Compound  Symmetry  System  Theory  Remark  Result  experiment
HfAlC2  P4/mmm  -  SevenNet-0 (machine-learned potential)  -  lowest Γ-point phonon frequency excluding acoustic modes (imaginary reported as negative) 195.1 cm⁻¹  -
trigonal AlGaNP  #156  +3% [0001] uniaxial strain  MACE-MPA-0+D3(BJ) (machine-learned potential)  -  strain energy per atom 7.167 meV/atom; σ_uniaxial (tensile > 0) 5.062 GPa  -
tetragonal Cu4PtCoMg2  #139  -  DFT-r2SCAN  not the ground state  density of electronic states g(E) within roughly 0.2 eV on either side of the Fermi level 0.332 states/eV per atom; spin polarization near the Fermi level -16.03 %; maximum site-projected spin moment 1.795 μ_B  -
MgCdSe2  Pmc21  -  DFT-r2SCAN  -  a-axis lattice constant 4.284 Å; b 7.394 Å; c lattice constant 6.956 Å; ρ 4.441 g/cm^3; average nearest-neighbor distance 2.594 Å  -
tetragonal silver aluminate  #122  -  r²SCAN+D4  -  relative total energy (R-3m phase taken as zero) 99.45 meV/atom  -
orthorhombic Zn6Au2CuNb3  #65  -3.6% [010] uniaxial strain  DFT-HSE06  -  theoretical band gap 0.00 eV  -
rhombohedral Mg2STe  #160  under +4.5% shear between [1-100] and [0001]  HISS+SOC  -  theoretical band gap 2.37 eV  -
CdSnAsSb  Cc  -  TM  doubtful: it includes the strain energy of another functional's geometry  formation enthalpy 0.00 eV atom⁻¹  -
ZrCo2Al  I4/mmm  -  DFT-HSE06  -  density of electronic states g(E) within roughly 0.4 eV on either side of the Fermi level 0.452 states/eV per atom; spin polarization near the Fermi level -27.28 %; maximum site-projected spin moment 1.771 μ_B  -
tetragonal Cs2Mg2SbBi  #99  -  DFT-r2SCAN  -  theoretical lowest direct band-gap energy E_dir 1.163 eV  -
tetragonal InAg2Cu  #139  -  optB88-vdW  -  formation enthalpy 0.04 eV atom⁻¹  -
1T-tin diselenide  -  at 2 gigapascals  r²SCAN+rVV10+SOC  -  mean atomic volume 24.8 Å3/atom  SnSe2 (P-3m1) at ambient pressure: volume = 25.74 Å³/atom (diffraction)